Calculated properties

According to MACE-MPA-0 (machine-learned potential), K3 Nb1 O9 Ta2 (P-3m1) has an average volume per atom of 13.2 Å3/atom.
According to DFT-r2SCAN, Al1 Ca3 O1 (Pm-3m) has a formation enthalpy of -1.40 eV per atom.
According to DFT-r2SCAN, Ni2CuAl (Pmmm) has an electronic density of states near the Fermi level (within about 0.2 eV) of 0.336 states/eV per atom, an average electron speed at the Fermi level of 5.519 10⁵ m/s, an intraband plasma frequency ω_p (isotropic average) of 5.474 eV and a directionally averaged resistivity–mean free path product of 10.77 10⁻¹⁶ Ω m².
According to DFT (LDA), Ba2 Cl2 Hg1 O2 (C2/m) (remark: doubtful) has a hole effective mass m_h* harmonically averaged over directions of 2.805 m0.
According to DSH, NaKHgTe (F-43m) has a theoretical E_g of 1.99 eV.
At the DFT-PBEsol level, Ca2 Cu1 O3 (Immm) (-2% biaxial strain parallel to (100)) shows an average volume per atom of 11.8 Å3/atom. When unstrained Ca2 Cu1 O3 (Immm) is measured, the volume is 12.56 Å³/atom (diffraction).
According to HISS, NaInSe2 (P-3m1) (-3% biaxial strain in the (0001) plane) has a theoretical E_g of 2.29 eV.
At the DFT-PBEsol level, Ga1 In2 P3 (P3m1) shows a theoretical E_g of 0.52 eV.
At the r2SCAN+D3(BJ)-ATM level, Ga2 Ge1 O6 Zn1 (P-3m1) shows an average volume per atom of 11.0 Å3/atom.
At the PET-OMAD-S (machine-learned potential) level, Ba1 Ca1 Ga1 Pt1 (R3m) shows an elastic stiffness c44 of 5.33 GPa, a Voigt-Reuss-Hill Poisson ratio ν_VRH of 0.375, an aggregate compressional wave velocity V_P of 2.683 km s⁻¹, a polycrystalline shear wave velocity of 1.200 km s⁻¹ and a Debye temperature from elastic wave velocities of 127.2 K.
At the DFT (LDA) level, Cd1 Hg2 Te4 Zn1 (Amm2) shows a Hill shear modulus of 16.52 GPa, a Young's modulus E in the Hill approximation of 44.40 GPa, a highest phonon frequency at q = 0 for the cell used in the calculation of 172.1 1/cm, an alloy formation enthalpy from the Amm2 parent compounds Cd3ZnTe4 and Hg3ZnTe4 of 0.924 meV atom⁻¹, a Voigt-Reuss-Hill Poisson ratio ν_VRH of 0.344 and an aggregate compressional wave velocity V_P of 3.140 km s⁻¹.
At the SCAN level, Au1 Mg5 (P4/mmm) shows an average volume per atom of 20.7 Å3/atom.
According to DFT-PBEsol, Cu1 I4 In1 (I-4) has a theoretical E_g of 1.26 eV.
According to MACE-MPA-0 (machine-learned potential), Bi1 Nb1 O4 (C2/c) (+1% biaxial strain parallel to (001)) has an average volume per atom of 13.7 Å3/atom. In experiments on unstrained Bi1 Nb1 O4 (P-1), the volume is 13.55 Å³/atom (diffraction).
According to DFT-PBEsol, Al2 Ba1 O6 Sn1 (R-3) has a CBM effective mass of 0.42 m0.
At the SevenNet-0 (machine-learned potential) level, O5 V2 (P-1) (pressure: 12 GPa) shows a highest phonon frequency at q = 0 for the cell used in the calculation of 922.5 1/cm.
According to optB86b-vdW, Sb2S5 (C2/c) (remark: doubtful: it includes the strain energy of another functional's geometry) has a formation enthalpy of -0.04 eV per atom.
At the rVV10 level, As3 S6 Sc1 (R3m) shows a lowest zone-center optical phonon frequency (negative if imaginary) of -37.87 1/cm.
At the DFT-HSE06 level, Cd2 S3 Se1 Zn2 (P1) shows a theoretical minimum direct energy gap of 2.131 eV.
At the DFT-HSE06 level, H2 K1 O3 P1 S1 (Cm) shows an average volume per atom of 14.8 Å3/atom. Measurements on it find a volume of 14.40 Å³/atom (293 K, diffraction).
At the optB86b-vdW level, As2 Ge1 Pb1 (I-42d) (keeping the CdGeAs2 lattice) shows an electronic density of states near the Fermi level (within about 0.2 eV) of 0.459 states/eV per atom.
At the DFT-r2SCAN level, Mo1 Si4 Ti3 (Pmm2) shows an average volume per atom of 14.7 Å3/atom.
According to DFT-HSE06, RbBiIn2Cl6 (R3) has an average volume per atom of 36.9 Å3/atom.
At the DFT-PBEsol level, Ce2 Rh1 (R-3m) shows an average volume per atom of 22.6 Å3/atom.